DFT results

GGA-PBEsol gives CoFeTiSi in P4222, tetragonal an enthalpy of formation of -0.61 eV per atom.
HISS gives FeMo3 in Pm-3n, cubic (lattice fixed to that of V3Fe) a calculated band-gap energy of 0.00 eV.
r²SCAN gives Mn2YC2 in I4/mmm, tetragonal (remark: doubtful: it relaxed to a cell whose proportions differ from the given one's by over 8%) an average volume per atom of 11.8 Å³/atom.
TASK predicts that NbBiCa2O6 in C2/m, monoclinic has a harmonic mean of the directional hole effective masses of 0.525 m0.
MACE-MPA-0 (machine-learned potential) predicts that Nb2Co2GeTi in Pmc21, orthorhombic (remark: without LO-TO splitting) has a highest Γ-point phonon frequency of 254 cm-1.
SevenNet-0 (machine-learned potential) gives Fe2AuPdNi4 in P4/mmm a C44 of 70.87 GPa, a Poisson's ratio (Voigt–Reuss–Hill average) of 0.358, a polycrystalline longitudinal sound velocity of 4.094 km/s, a transverse sound velocity vt of the polycrystalline aggregate of 1.925 km/s and a Debye characteristic temperature from elastic data of 275.4 K.
r²SCAN gives W4N3 in Cmmm, orthorhombic an enthalpy of formation of -0.14 eV per atom.
Experiment gives unstrained Fe0.5Ni0.5 (alloy, Fm-3m) a saturation moment per atom of 1.56 μB (single crystal, 300 K, disordered, volume magnetization). WC predicts that FeNi in Pmma (on the lattice of FePd) has a net spin moment of 1.79 Bohr magnetons per atom.
SevenNet-l3i5 (machine-learned potential) gives Zr4HfC4N in I4/mmm, tetragonal an average volume per atom of 12.9 Å³/atom.
LDA gives Rh2NiTi3 in P4/mmm, tetragonal a density of states within about 0.2 eV of the Fermi energy of 1.268 states/eV per atom.
As measured, unstrained TiC (cubic, Fm-3m) has a density of 4.92 g/cm³ (theoretical). r²SCAN gives rock-salt TiC (-1% axial strain in the [110] direction) a ρ of 4.917 g/cm3, a mean nearest-neighbour distance of 2.158 angstrom, a shortest C nearest-neighbour distance of 2.158 angstrom, a longest C–neighbour distance in the first coordination sphere of 2.171 angstrom and an avg. transverse strain εT of 0.218 %.
r2SCAN+D3(BJ) gives TaV3S2Se4Te2 in P3m1, trigonal (lattice fixed to that of W3TaS2Se4Te2) a density of states within about 0.4 eV of the Fermi energy of 0.375 states/eV per atom, a spin polarization ratio near the Fermi energy of -8.30 % and a max. atomic spin moment ms of 1.174 μ_B.
GGA-PBEsol gives Ni2S3 in R-3 a density of states within about 0.2 eV of the Fermi energy of 0.598 states/eV per atom, a Voigt–Reuss–Hill shear modulus of 40.01 GPa, a Hill-averaged Young's modulus of 104.7 GPa, a C11 of 192.2 GPa, a C12 of 84.52 GPa and a C13 of 58.82 GPa.
SevenNet-0 (machine-learned potential) predicts that Ni3Pt2 in I4/mmm, tetragonal (lattice fixed to that of Pt2Ag3) has a C44 of 5.57 GPa, a Poisson's ratio (Voigt–Reuss–Hill average) of 0.390, a polycrystalline longitudinal sound velocity of 2.665 km/s, a transverse sound velocity vt of the polycrystalline aggregate of 1.134 km/s and a Debye characteristic temperature from elastic data of 148.8 K.
HSE gives K2NaGeOF5 in I4mm (+1.5% biaxial strain in the (110) plane) an average volume per atom of 14.6 Å³/atom.
GGA-PBEsol gives Cu2PtPdO4 in P2/m, monoclinic (-2% axial strain in the [001] direction) a density of states within about 0.2 eV of the Fermi energy of 0.724 states/eV per atom and a σ_uniaxial (tensile > 0) of -5.858 GPa.
OFR2 predicts that InAg2Ni3 in C2, monoclinic has a density of states within about 0.2 eV of the Fermi energy of 0.862 states/eV per atom.
HSE06+BSE gives AlNa2H5 in P4/mmm, tetragonal an EB of the lowest-lying direct exciton of 0.685 eV.
As measured, TeO2 (alpha-TeO2 (paratellurite), P41212) has a smallest direct gap of 3.79 eV (powder, diffuse reflectance spectroscopy). HSE06+D3 predicts that TeO2 in Ima2, orthorhombic has a calculated direct gap Eg,dir of 4.096 eV.
GGA-PBEsol gives InCoMn in I4mm, tetragonal a C12 of 104.5 GPa, a C13 of 103.4 GPa, a C33 of 169.7 GPa, a C44 of 86.29 GPa, a max. atomic spin moment ms of 3.335 μ_B and an orbital moment of the most magnetic element of 0.016 μ_B.
MACE-MPA-0 (machine-learned potential) predicts that Co3Ir4 in I4/mmm has a Voigt–Reuss–Hill shear modulus of 162.5 GPa, a Hill-averaged Young's modulus of 411.9 GPa, a C11 of 557.6 GPa, a C12 of 125.0 GPa, a C13 of 220.2 GPa and a C33 of 417.1 GPa.
r²SCAN gives CuLa3 in Pnma, orthorhombic (+1.5% biaxial (001) strain at constant perpendicular cell length) a mean nearest-neighbour distance of 3.001 angstrom, a shortest Cu nearest-neighbour distance of 2.992 angstrom and a longest Cu–neighbour distance in the first coordination sphere of 3.088 angstrom.
BLYP predicts that InSc6YN8 in C2/m, monoclinic has a harmonic mean of the directional hole effective masses of 0.398 m0.
Experimentally, TaKO3 (Pm-3m) has a Poisson's ratio of 0.27 and a Debye temperature of 594 K (cubic perovskite, from elastic constants, low-temperature limit). r²SCAN predicts that TaKO3 in Pm-3m, cubic (P4mm starting geometry) has an energy relative to the Pm-3m phase of -0.01 meV atom⁻¹, a Poisson's ratio (Voigt–Reuss–Hill average) of 0.236, a polycrystalline longitudinal sound velocity of 7.478 km/s, a transverse sound velocity vt of the polycrystalline aggregate of 4.398 km/s and a Debye characteristic temperature from elastic data of 621.0 K.
HSE predicts that Cd2Ga2O5 in R3m (+1.8% shear strain between [0001] and [11-20]) has a calculated band-gap energy of 1.35 eV.
GFN1-xTB (tight binding) predicts that Ti3S3Se2Te in P3m1, trigonal (remark: doubtful: it relaxed to a cell whose proportions differ from the given one's by over 8%) has a density of states within about 0.2 eV of the Fermi energy of 1.120 states/eV per atom.
TASK gives Zn2HgPbSe4 in P3m1, trigonal an electron effective mass m* of 0.72 m0.
PBEsol+D3(BJ) gives ordered Cd0.5Hg0.5S0.5Se0.5 in P3m1, trigonal (ε_biax = -1.6% in the (0001) plane) an average volume per atom of 26.1 Å³/atom.
r²SCAN predicts that CSe2 in P63/mmc, hexagonal (remark: doubtful: it includes the strain energy of another functional's geometry) has an energy relative to the Cmce phase of 1067 meV atom⁻¹.
HSE predicts that zinc-blende Si0.5Ge0.5 in F-43m, cubic (+2% axial strain in the [001] direction) has a calculated direct gap Eg,dir of 2.375 eV, a harmonic mean of the directional hole effective masses of 0.163 m0, a strain energy per atom of 3.587 meV atom⁻¹ and a σ_uniaxial (tensile > 0) of 2.498 GPa.
HISS gives Nb2Ti3V4 in P-3m1 (+2% biaxial strain in the (0001) plane, other dimensions held) a calculated band-gap energy of 0.00 eV.
HSE gives ordered CdS0.25Te0.75 in R3m, rhombohedral (lattice fixed to that of Hg4STe3) a calculated band-gap energy of 1.08 eV.